Simulation summary

tetragonal TiZnCd2 (P4/mmm, No. 123)
functional: SevenNet-l3i5 (machine-learned potential)
remark: without LO-TO splitting
highest zone-center phonon frequency: 209 cm⁻¹

LiFeHfSnO$_6$ (R3, no. 146)
functional: PET-OMat-S (machine-learned potential)
remark: not the ground state
volume: 12 Å³ per atom

W5Se2 (I4/mmm)
functional: r2SCAN+D3(BJ)
volume: 17 Å³ per atom

CsScZnF6 (P312)
functional: PBEsol
bulk modulus: 33 GPa

monoclinic SrMg3PbN4 (Cm, No. 8)
functional: HSE12
computed band gap: 1.7 eV

Sc$_2$MnCuSn$_4$ (Amm2, no. 38), lattice parameters set to Sc$_2$MnCuGa$_4$ values
functional: PBEsol
computed band gap: 0.0 eV

Mo$_2$SSe$_3$ (P3m1, no. 156), ε$_{biax}$ = +3% in the (0001) plane
functional: GLLB-SC
computed band gap: 0.4 eV

Sc$_4$S$_3$ (Cmmm, no. 65)
functional: r2SCAN
density of states within about 0.2 eV of the Fermi level: 0.487 states/eV per atom

BaLa$_2$Hg$_4$ (Immm, no. 71)
functional: SevenNet-l3i5 (machine-learned potential)
formation energy: -0.5 eV per atom

Sr$_2$Au$_4$AgSn$_3$ (P$\bar{4}$m2, no. 115)
functional: v2-sregTM
computed band gap: 0.0 eV

Co$_2$BiSbO$_8$ (Immm, no. 71)
functional: PBEsol
volume: 11 Å³ per atom

C$_5$H$_8$N$_4$O$_4$ (Cc, no. 9), at p = 2 GPa
functional: rVV10
volume: 8 Å³ per atom
expt.: C5H8N4O4 (Cc) at ambient pressure: volume 9.37 Å³/atom (100 K, diffraction)

V$_4$Mn$_4$Co (I4/mmm, no. 139)
functional: PBEsol
net magnetic moment: 0.4 μB per atom

Mn$_2$Co$_3$Ge (P$\bar{3}$m1, no. 164)
functional: PBEsol
volume: 11 Å³ per atom

BaMn$_3$O$_4$ (Cmmm, no. 65)
functional: PBEsol
formation energy: -1.7 eV per atom

SrSnHf2O6 (P4/mmm)
functional: r2SCAN
density: 7.908 g/cm³
mean distance to the nearest neighbour: 2.220 Å
lattice constant a: 4.105 Å
lattice constant c: 8.215 Å
mean distance from the Sn site to its 12 nearest neighbours: 2.921 Å